Computed values

DFT (r2SCAN) gives MoSI [F4̄3m, cubic] a calculated E_gap of 1.08 eV. DFT (r2SCAN) predicts that Rh₃Cd₂Sn [Cmmm, orthorhombic] has a calculated E_gap of 0.00 eV. B3LYP predicts that Mg26NiSe27 [Fm-3m] has a calculated E_gap of 2.53 eV. DD-RSH-CAM with spin-orbit coupling predicts that Ca₂Hf₇O₁₆ [R3̄, rhombohedral] has a calculated E_gap of 7.10 eV. hybrid DFT (HSE06) gives strontium plumbate [P1̄, triclinic] a calculated E_gap of 2.02 eV. Experimentally, SrPbO3 (Pnma) has a band gap of 1.76 eV (optical). hybrid DFT (HSE06) predicts that Ca₂BiGaO₆ [P2₁/c, monoclinic] has a calculated E_gap of 2.75 eV. G0W0 with spin-orbit coupling predicts that GaAsSe₃ [Cmc2₁, orthorhombic] has a calculated E_gap of 1.60 eV. HSE06+D3 predicts that Ag₂InAlTe₄ [I4̄, tetragonal] has a calculated E_gap of 1.68 eV. r2SCANh gives Ag₈Ga₇AlSe₈S₈ [P1, triclinic] a calculated E_gap of 1.94 eV. HSE06 with spin-orbit coupling gives BaSnS₃ [Pnma, orthorhombic] a calculated E_gap of 1.68 eV. an optimally tuned hybrid with spin-orbit coupling predicts that AgCu₂PS₄ [Pmn2₁, orthorhombic] has a calculated E_gap of 2.64 eV. GW (G0W0 from r2SCAN) gives rubidium carbodiimide [C2/m, monoclinic] (start: r²SCAN) a calculated E_gap of 5.49 eV.